Computed values

According to DFT (PBEsol), the (11-20) surface of TiHfCN in R3m (7.8 Å film) has a work function φ of 3.38 eV. According to DFT-LDA, the (001) surface of Sc2InN3 in Immm (4.8 Å film) has a work function φ of 3.68 eV. According to r2SCAN+rVV10, a sheet of ZrPI in #156 (3 layers thick) (remark: doubtful) has a work function φ of 6.84 eV. At the AM05 level, the (100) surface of ZrTiSi2 in Pmn21 (5.6 Å film) shows a work function φ of 3.62 eV. At the DFT (PBEsol) level, the (11-20) surface of CoNiCu2Al6 in P3m1 (6.1 Å film) shows a work function φ of 4.66 eV. At the rev-vdW-DF2 level, a sheet of brucite-type H₂FeO₂ (3 layers thick) shows a work function φ of 2.07 eV. At the DFT (PBEsol) level, the (10-10) surface of Ni6Ge2P in P-62m (10.6 Å film) shows a work function φ of 4.87 eV. At the PW91 level, P substituting for C in a sheet of C (1.39% P) (remark: doubtful) shows a work function φ of 4.34 eV. At the BLYP level, the (100) surface of TiSi (titanium monosilicide) in #65 (14.5 Å slab) shows a work function φ of 3.16 eV. At the DFT-LDA level, substitutional Si on the Sb site (SiSb) (site 3 of 4) in a sheet of SnGeSb₄Se₈ (x_Si = 25%) (remark: doubtful) shows a work function φ of 5.18 eV. At the DFT (PBEsol) level, the (100) surface of ordered PdGe₀.₅Si₀.₅ in #31 (5.2 Å slab) shows a work function φ of 4.60 eV. At the DFT (PBEsol) level, the (10-10) surface of CrFeTe2 in P-3m1 (13.9 Å film) shows a work function φ of 4.59 eV. According to PBE+D3(BJ), a sheet of HfZrSe₂Te₂ in #10 (1 monolayer) (remark: doubtful) has a work function φ of 4.87 eV. According to DFT (r2SCAN), the (111) surface of Pd (palladium) in #225 (9.1 Å slab) has a work function φ of 5.28 eV. Experiment gives it a work function of 5.55 eV ((111) face). According to DFT (PBE), a (100) film of intermetallic HfTi₂ (slab thickness ca. 7 Å, Miller indices {111} in the underlying cubic lattice, Nb substitution at the outermost Ti positions) has a work function φ of 4.53 eV. At the DFT (PBE) level, the (110) surface of TiTaRuCo in P4mm (6.5 Å film) shows a work function φ of 4.45 eV. According to DFT (PBEsol), the (001) surface of rocksalt columbium carbide (11.2 Å slab) has a work function φ of 3.80 eV. When NbC (Fm-3m) is measured, the work function is 4.02 eV (298 K). According to DFT-LDA, a sheet of Hf2VSe6 has a work function φ of 5.80 eV. According to DFT (r2SCAN), the (11-20) surface of ZnAl3C3 in R3m (8.4 Å film) has a work function φ of 4.95 eV. According to DFT (PBEsol), the (010) surface of CoAl7 in C2/m (7.1 Å film) has a work function φ of 4.17 eV. At the DFT-LDA level, the (100) surface of SrAg2Sn2 in I4/mmm (6.9 Å film) shows a work function φ of 4.19 eV. At the DFT-LDA level, the (112̄0) surface of ordered Zr₀.₅Ti₀.₅N in #166 (4.7 Å slab) shows a work function φ of 3.04 eV. At the DFT-LDA level, the (001) surface of Te₁₁Se in #5 (17.7 Å slab) shows a work function φ of 4.98 eV. At the DFT (PBEsol) level, the (001) surface of MnS₂ (manganese disulphide) in #227 (4.7 Å slab) shows a work function φ of 5.46 eV. At the DFT (PBE) level, substitutional As on the S site (AsS) (site 3 of 3) in a sheet of ordered Hf₀.₈Zr₀.₂S₂ (x_As = 5%) shows a work function φ of 6.14 eV. According to AM05, the (100) surface of intermetallic Ni₂Cu₅ in #12 (7.9 Å slab) has a work function φ of 4.39 eV. At the DFT (PBEsol) level, the (100) surface of orthorhombic Ag₃Sn (7.2 Å slab) shows a work function φ of 4.50 eV. At the DFT (PBEsol) level, the (110) surface of VNiSi in F-43m (5.7 Å film) shows a work function φ of 4.72 eV. According to DFT (PBE), the (311) surface of body-centered cubic wolfram (3.8 Å slab) has a work function φ of 4.04 eV. When the (311) surface of W (Im-3m) is measured, the work function is 4.55 eV ((311) face, 300 K, thermionic electron beam method). According to DFT-LDA, a sheet of TaSe₂ (tantalum(IV) selenide) in #194 (3 layers thick) has a work function φ of 5.51 eV. As measured, TaSe2 (P63/mmc) has a work function of 5.5 eV (film, 4 layers, in-situ ultraviolet photoemission). According to DFT (PBEsol), the (112̄0) surface of Pb₂CGe in #160 (6.1 Å slab) has a work function φ of 3.37 eV. At the DFT-LDA level, substitutional Nb on the Mo site (NbMo) (site 2 of 2) in a sheet of WMo₂ReS₈ (tungsten molybdenum rhenium sulfide) (x_Nb = 25%) shows a work function φ of 4.81 eV.